Simulation summary

Compound	Symmetry	Case	Functional	Remark	Result	experiment
HfO2 (Pca2₁) doped with Te at 3.12% of the cation sublattice	-	unstressed, disorder represented by a single Hf31TeO64 quasirandom cell	DFT (LDA)	not checked against measurements	cell parameter a 5.193 Å; b lattice parameter 4.986 Å; c lattice parameter 5.003 Å	-
L12 Pt3Sn	Pm-3m	-	DFT-r2SCAN	the lattice has imaginary phonons at 295 K in one or more functionals	unit-cell edge length a 4.026 Å	a = 3.993 Å (ordered Cu3Au type)
Sr4Ti3O10 member of the Ruddlesden-Popper homologous series	-	(001) film clamped to the lattice of SrRuO3, space group I4/mmm, the ideal Ruddlesden-Popper cell's axes a ≤ b	r2SCAN+rVV10	not checked against measurements	lattice parameter along the a axis 3.910 Å; b-axis lattice constant 3.910 Å; unit cell parameter c 28.000 Å; unit-cell volume per formula unit (V/Z) 213.99 Å3; average bond angle at the anions bridging octahedra 179.0 °	-
Ca2Hg intermetallic	Pnma	lattice parameters b < a < c	DFT-r2SCAN	-	unit-cell edge length a 7.745 Å; b lattice parameter 4.903 Å; unit-cell parameter c 9.869 Å	-
zb-GaN:Sr,Sn with Sr on 25% and Sn on 25% of cation sites	-	unstressed, disorder represented by a single Ga24Sr12Sn12N48 quasirandom cell	r2SCAN+rVV10	not checked against measurements	cell parameter a 4.864 Å	-
TiPdSi	Pnma	axes b < a < c	DFT-r2SCAN	-	unit-cell edge length a 6.335 Å; b lattice parameter 3.767 Å; unit-cell parameter c 7.388 Å	a = 6.324, b = 3.779, c = 7.394 Å (quoted from experiment, on the paper's own axes)
Y-substituted AlN in the rocksalt structure (Y cation-site fraction 25%)	-	unstressed, disorder represented by a single Al36Y12N48 quasirandom cell	DFT (LDA)	not checked against measurements	cell parameter a 4.287 Å	-
polar orthorhombic (Pca21) Hf0.5Zr0.5O2 with Fe on 18.8% of the cation sites and compensating vacancies on 4.69% of the O sites	-	unstressed, disorder represented by a single Hf13Zr13Fe6O61 quasirandom cell	DFT-PBEsol	not checked against measurements	cell parameter a 5.199 Å; b lattice parameter 5.010 Å; c lattice parameter 5.040 Å	-